Computed values

compound & symmetry & case & method & remark & result & measured \\
\hline
MgHf2Sn & P4/mmm & - & DFT (LDA) & - & lowest optical phonon at the zone centre (negative if imaginary) 124.8 cm⁻¹ & - \\
Ru1 Zr3 & Immm & - & PET-MAD-S 1.6 (machine-learned potential) & - & bulk modulus 104 GPa & - \\
Al3 Cu2 Tb1 & P6/mmm & - & hybrid DFT (HSE06) & - & density of states within about 0.2 eV of the Fermi level 0.205 states/eV per atom; spin polarisation near the Fermi level 9.85 %; largest spin moment on one atom 6.118 μB & - \\
C1 Ga1 N1 Si1 & P3m1 & - & MS2 & - & computed band gap 3.04 eV & - \\
Ag1 Co1 Te4 & P2/m & under 1.5 GPa pressure & DFT (PBEsol) & without LO-TO splitting & top optical phonon 247 cm-1 & - \\
As4 Cd1 Ge2 Mg1 & I$\bar{4}$ & +2% [100] uniaxial strain, lateral dimensions fixed & PBE0 & without LO-TO splitting & top optical phonon 287 cm-1 & - \\
Al2 Ga1 N3 & Imm2 & under 20 GPa pressure & DFT (r2SCAN) & - & lowest optical phonon at the zone centre (negative if imaginary) 219.6 cm⁻¹; mean electronic relative permittivity 4.447; long-wavelength refractive index (mean over directions) 2.109 & Al2 Ga1 N3 (alloy, P63mc): refractive index = 2.211 (film, along c, prism coupling at 632.8 nm) \\
PtCl3I & C2/m & +2.4% biaxial strain in the (001) plane, other dimensions held & rVV10 & without LO-TO splitting & top optical phonon 297 cm-1 & - \\